First-principles data

Calculations on a neutral Mg_Si center in Mg4SiGe in P4/mmm, No. 123 (vs. pure elements, 24 atoms/cell) with DFT-PBE (remark: doubtful) yield an E_form of 2.3 eV.
With DFT-PBE, we obtain for the (110) surface of Fe2CoAl in P4/mmm (3.8 Å film) a N(E) within ~0.2 eV of E_F of 0.841 states/eV per atom, a near-E_F spin polarization of -55.09 % and a largest single-site spin moment (m_max) of 2.476 Bohr magnetons.
Calculations on the (100) surface of PtPdSi2 in Pmn2_1, No. 31 (film 7.1 angstroms in thickness) with revPBE yield a WF of 4.7 eV.
Calculations on HfSSe in C2/m, No. 12 with GLLB-SC (remark: doubtful) yield an electron band mass of 0.53 m_e.
Calculations on a nanosheet of Al6TeSe3S2 with r2SCAN+D4 (remark: doubtful) yield an ionisation energy of 6.1 eV.
Calculations on Sb substituting for In (6-fold site) in In2GaSeS3 in P3m1 (1 in 8) with rev-vdW-DF2 yield a N(E) within ~0.4 eV of E_F of 0.363 states/eV per atom.
Calculations on a neutral V_As center (site 2 of 4) in Ga3AlAs4 in Pm, No. 6 (cell size N_atoms = 32) with WC (remark: doubtful) yield a net spin magnetisation per cell of 0.483 Bohr magnetons and a largest single-site spin moment (m_max) of 0.081 Bohr magnetons.
Calculations on GaAl3Sb2As2 in Amm2, No. 38 with DFT-PBEsol (remark: doubtful) yield an electron band mass of 0.06 m_e.
Calculations on the (110) surface of LiMg2Ag in Fm-3m (11.8 Å film) with DFT-PBE yield a surface formation energy of 0.8 J/m^2.
Calculations on CoPtGeSi in P2_1, No. 4 with MACE-MPA-0 (machine-learned potential) yield a K_0 of 148 GPa.
Calculations on In3Ga3Se4Te2 in Cm with PBE+D3(BJ) yield a lattice constant a of 16.67 Å, a b of 4.006 Å, a lattice parameter c of 12.34 Å, a ρ of 5.438 g/cc, an average nearest-neighbor distance of 2.567 Å and an interaxial angle β in the conventional cell of 123.5 °.
Calculations on Ga8Te3Se3S2 in Pm, No. 6 with PBE+D3(BJ) yield a lattice constant a of 6.643 Å, a b of 3.865 Å and a lattice parameter c of 16.14 Å.
Calculations on a neutral Br interstitial in ScV2N2Br in P-6m2 (24-atom cell) with DFT-PBEsol yield a maximum host-atom displacement of 1.699 Å.
Calculations on Si substituting for In (site 3 of 6) in In3As2Sb in Pm (1 in 12) with WC (remark: doubtful: it includes the strain energy of another functional's geometry) yield a substitutional energy of 1.0 eV.
Calculations on a neutral In_Al center (site 2 of 2) in InGaAl2O6 in R3, No. 146 (vs. pure elements, 40 atoms/cell) with DFT-PBE yield an E_form of 4.2 eV.
With DFT-HSE06, we obtain for the (11-20) surface of InAlPAs in R3m, No. 160 (film 12.4 angstroms in thickness) an electron affinity (EA) of 3.8 eV.
Calculations on a neutral Cu interstitial in beta-Ag2Te in P21/c (24-atom cell) with r2SCAN+SOC yield a N(E) within ~0.4 eV of E_F of 0.126 states/eV per atom.
With PBEsol+D3, we obtain for a neutral Li_i center in NaAgO in I4/mmm, No. 139 (vs. pure elements, 36 atoms/cell) (remark: doubtful: it includes the strain energy of another functional's geometry) an E_form of -1.4 eV.
Calculations on the (110) surface of KI in Pm-3m (6.1 Å film) with PBEsol+D3 (remark: doubtful: it includes the strain energy of another functional's geometry) yield a surface formation energy of 0.3 J/m^2. Experimentally, KI (Fm-3m) has a surface energy of 0.139 J/m² ((001) face, extrapolated to 0 K, cleavage or contact angle).
With MACE-MPA-0 (machine-learned potential), we obtain for the (100) surface of D023 hafnium trialuminide (film 10.0 angstroms in thickness) a surface formation energy of 1.6 J/m^2.
Calculations on SrPbSiGeO6 in Pmmm, No. 47 with MACE-MPA-0 (machine-learned potential) yield a Voigt–Reuss–Hill shear modulus of 101.8 GPa, a Young's modulus (Voigt–Reuss–Hill average) of 252.4 GPa, a highest phonon frequency at q = 0 for the cell used in the calculation of 669.5 cm-1 and a SrPbGe2O6–SrPbSi2O6 mixing energy (P4/mmm endmembers as reference) of 0.484 meV per atom.
With DFT-PBEsol, we obtain for Th2Ni17 in P6_3/mmc, No. 194 a N(E) within ~0.4 eV of E_F of 1.374 states/eV per atom, a near-E_F spin polarization of -31.89 % and a largest single-site spin moment (m_max) of 0.409 Bohr magnetons.
Calculations on Bi2Sb2Se3TeS2 in Cm, No. 8 with GLLB-SC yield a calculated energy gap of 0.3 eV.
Calculations on the (100) surface of cotunnite-type barium dihydride (film 9.9 angstroms in thickness) with DFT-r2SCAN yield a surface formation energy of 0.4 J/m^2.
Calculations on the (111) surface of bcc indium metal (film 6.6 angstroms in thickness) with DFT-PBEsol (remark: doubtful: it includes the strain energy of another functional's geometry) yield a surface formation energy of 0.5 J/m^2. Experiment gives In (I4/mmm) a mean surface energy of 0.63 J/m² (generally measured just below the melting point).
Calculations on Cs4MnCoS4 in I222, No. 23 with MACE-MPA-0 (machine-learned potential) yield a mean atomic volume of 33 Å^3/atom.
With DFT-PBEsol, we obtain for a Sn_Si center in nickel(II) orthosilicate (Ni2SiO4) in Fd-3m, No. 227 (1 in every 4 substituted) a lattice constant a of 8.147 Å, an average distance from the impurity site to the 4 nearest atoms of 1.975 Å and a relative variation of the volume per atom of 4.762 %.
With CHGNet 0.3.0 (machine-learned potential), we obtain for CdZn2Te3 in P3m1, No. 156 a mean atomic volume of 32 Å^3/atom.
With PBE+D3(BJ), we obtain for zinc-blende InSb in F-43m a mean atomic volume of 35 Å^3/atom. When InSb (F-43m) is measured, the volume is 33.85 Å³/atom (diffraction).
With DFT-PBEsol, we obtain for Pd2AuSn2 in P3m1, No. 156 a lattice constant a of 4.450 Å, a lattice parameter c of 5.590 Å, a ρ of 11.21 g/cc, an average nearest-neighbor distance of 2.686 Å and a minimum distance between any two atoms of 2.611 Å.
With DFT-PBE, we obtain for CoNiGeSi in Pmc2_1, No. 26 (remark: doubtful: it includes the strain energy of another functional's geometry) an E_form of -0.3 eV/atom.
Calculations on the (11-20) surface of ε-Hf3N2 (film 9.7 angstroms in thickness) with DFT-PBE yield a N(E) within ~0.2 eV of E_F of 0.501 states/eV per atom.